With DFT (r2SCAN), we obtain for ThMnCuGe2 (P42/mmc) a density of 9.05 g/cm³, a cohesive energy of 4.71 eV/atom and a states at Fermi level of 0.293 per eV per atom.
With DFT (r2SCAN), we obtain for monoclinic CaEu3N2H2 (#8) a net magnetic moment of 2.62 μB/atom.
Calculations on rhombohedral Rb2LiAlF6 (#146) with DFT (r2SCAN) yield a volume of 16.4 Å³/atom.
Calculations on orthorhombic Ra5Mn2O9 (#44) with r²SCAN+U yield a computed least direct gap of 1.56 eV.
With PBE0, we obtain for tetragonal Li4BaTe3 (#123) a band gap by PBE0 of 2.86 eV.
Calculations on tetragonal SrEu2BN3 (#123) with DFT (r2SCAN) yield a volume of 16.7 Å³/atom.
Calculations on B2 TiOs with DFT (PBE) yield a formation energy of -0.70 eV/atom.
With DFT (r2SCAN), we obtain for tetragonal Li2TlBr2Cl (#115) a bulk modulus of 24 GPa.
With hybrid DFT (HSE06), we obtain for orthorhombic NaTaO3 (sodium tantalate) (#63) a computed least direct gap of 4.74 eV, a density of 7.03 g/cm³ and an energy above competing phases of 86 meV/atom. As measured, NaTaO3 (orthorhombic, Pnma) has a band gap of 4.1 eV (direct). As measured, NaTaO3 (perovskite type, Pnma) has a density of 7.119 g/cm³ (X-ray cell volume).
Calculations on rhombohedral YCr(BO3)2 (#148) with DFT (PBE) yield a net magnetic moment of 0.00 μB/atom.
With diffusion Monte Carlo on cohesion (with LDA's fixed nodes, against r²SCAN+rVV10), we obtain for antifluorite dimagnesium carbide a correction by diffusion Monte Carlo to the cohesive energy of -0.25 eV per atom.
With HSEsol, we obtain for orthorhombic Li2CdSiS4 (#31) a computed least direct gap of 3.89 eV, a density of 2.91 g/cm³ and an energy above competing phases of -33 meV/atom. When it is measured, the band gap is 3.76 eV (orthorhombic) and the density is 2.88 g/cm³ (orthorhombic, X-ray density).
With r²SCAN+U+rVV10, we obtain for rhombohedral CrF3 (chromium(III) fluoride) (#167) a computed least direct gap of 3.60 eV.
With hybrid DFT (HSE06), we obtain for orthorhombic KCuHfSe3 (#63) a computed least direct gap of 1.16 eV and a computed band gap with spin-orbit coupling of 1.06 eV. Experiment gives KCuHfSe3 (P21/m) a band gap of 1.3 eV (powder, diffuse reflectance).
Calculations on TlAuThTe3 (Cmcm) with hybrid DFT (HSE06) yield a computed band gap of 1.54 eV.
Calculations on monoclinic Mn2O2(SeO4) (#5) with DFT (r2SCAN) yield a mean linear thermal expansion at 300 K in the full quasi-harmonic approximation by r2SCAN of 10.6 10⁻⁶/K and a share of the other modes' expansion at 300 K that stiffening modes cancel, by r2SCAN of 6 %.